BaTaNbO6 (Cm) was studied in HSE06, where its theoretical band gap equals 5.17 eV. rock-salt GaP (Fm-3m) was studied in HSE12s, where its theoretical band gap equals 0.00 eV. As measured, GaP (cubic, F-43m) has a band gap of 2.26 eV (300 K). Within PBEsol, ScNb2Mn3 (P4/mmm) is found to have a theoretical band gap of 0.00 eV. Within PBEsol, Cu3Au-type VPt3 (uniaxial strain ε = -1.5% along [001]) is found to have a theoretical band gap of 0.00 eV. Within HSE06, RhPtNiAl3 (P3m1) (-1.5% equibiaxial strain in (0001)) is found to have a theoretical band gap of 0.00 eV. Be2Cd2ZnHgS6 (Cm) ([100]–[010] shear strain: +0.75%) was studied in BEEF-vdW, where its theoretical band gap equals 1.33 eV. BaPb2N2 (P-3m1) was studied in r2SCAN, where its theoretical band gap equals 0.61 eV. MgTa2O6 (P4_2/mnm) (-3% equibiaxial strain in (001)) was studied in HSE06, where its theoretical band gap equals 4.63 eV. Experiment gives MgTa2O6 (P42/mnm) an optical gap of 4.28 eV (at an unstated temperature, from the absorption edge in transmission, on a single crystal). RbNaNb2O6 (Pm) was studied in HSE06 (remark: doubtful: the cell's symmetry or starting geometry may have kept it from a lower structure), where its theoretical band gap equals 2.99 eV. Within HSE06, L12 YTl3 is found to have a theoretical band gap of 0.00 eV. Experiment gives it a band gap of 0 eV (L1_2, a metal, no gap). TiPt2Se3Te3 (P3m1) (lattice parameters set to HfPt2Se3Te3 values) was studied in r2SCAN, where its theoretical band gap equals 0.00 eV. Within mBEEF, NaLi2As (Fm-3m) (on the lattice of NaLi2Sb) is found to have a theoretical band gap of 1.52 eV. CO2 (R-3m) (at 6 GPa) was studied in QSGW (remark: doubtful: the step to a band edge, which was taken from another method's bands, may not hold here), where its theoretical band gap equals 11.75 eV. Within r2SCAN, Ta3C2S (P6_3/mmc) (lattice parameters set to Ta3B2S values) is found to have a theoretical band gap of 0.00 eV. BaSrBiTaO6 (Cm) was studied in evGW0@PBEsol, where its theoretical band gap equals 3.55 eV. Mg4SSe2Te (P-4m2) was studied in PBEsol, where its theoretical band gap equals 1.88 eV.